Computed values

formula  symmetry  case  functional  remark  result  measured
Ag2 Mg2 O5 Si1  Cc  -  DFT (r2SCAN)  -  volume 12.8 Å³ per atom  -
Au1 Fe1 Si2  C2221  -  DFT (r2SCAN)  -  largest atomic moment 1.82 μB; magnetisation 0.00 T; size of the spin polarisation at Fermi level 0.00 %; lead of parallel spins over the best other order -47 meV per magnetic atom  -
Fe1 O6 Rh1 S1  P1  -  r²SCAN+U+rVV10  -  energy of formation -1.36 eV per atom  -
Cr2Se2IBr  Imm2  -  r²SCAN+rVV10  the magnetic order is undecided  largest atomic moment 2.98 μB; magnetisation 0.46 T; lead of parallel spins over the best other order 0.0 meV per magnetic atom  -
Mn3 N3 Ti1  P4/mmm  -  DFT (r2SCAN)  the magnetic order is undecided  net moment 0.00 μB per atom  -
Co1 In2 Sc1  Fm-3m  -  DFT (r2SCAN)  -  volume 18.7 Å³ per atom  -
Mo3 Ni1 Te3  C2/m  double counting: fixed, bands: r2scan, kelvin: 600  r²SCAN+DMFT at 600 K with a fixed double counting, paramagnetic  -  paramagnet's gap by DMFT 0.0 eV; paramagnet's largest lasting local moment along one axis by DMFT 0.84 μB; largest instantaneous local moment along one axis by DMFT 1.71 μB  -
N5 Ti4 Y1  P21/m  -  DFT (r2SCAN)  -  energy of formation -1.86 eV per atom  -
Al3 C1 Nb3  Fd-3m  -  DFT (r2SCAN)  -  density 6.01 g/cm³; energy above competing phases 36 meV/atom; cohesive energy 5.89 eV/atom; states at Fermi level 0.39 per eV per atom  -
Br6 Ge1 Hg1 Mo1  P-1  -  r²SCAN+rVV10  -  computed least direct gap 2.20 eV  -
Ac1 Co1 Ni4  P-6m2  double counting: fixed, bands: r2scan, kelvin: 600  r²SCAN+DMFT at 600 K with a fixed double counting, paramagnetic  -  paramagnet's gap by DMFT 0.0 eV; paramagnet's largest lasting local moment along one axis by DMFT 0.76 μB; largest instantaneous local moment along one axis by DMFT 1.51 μB  -
Nb2 O9 V4(102) surface  Cc  -  DFT (r2SCAN)  -  surface energy 1.43 J/m²  -
CaCr2O4 (calcium chromite)  C2/m  -  r²SCAN+U  -  largest atomic moment 2.42 μB; magnetisation 0.00 T; lead of parallel spins over the best other order -44 meV per magnetic atom  CaCr2O4 (Pnma): ordered moment = 2.88 μB (for Cr, 1.5 K, neutron powder diffraction)
CuZr2N3  P21/m  -  DFT (r2SCAN)  -  energy of formation -1.29 eV per atom  -
Fe8 H6 O15  C2  -  HSE06+D3  -  computed least direct gap 3.42 eV; density 4.45 g/cm³; energy above competing phases 50 meV/atom  -
Bi4 Ca1 Cd2 Mg3  C2/m  -  r²SCAN+rVV10  -  net moment 0.00 μB per atom  -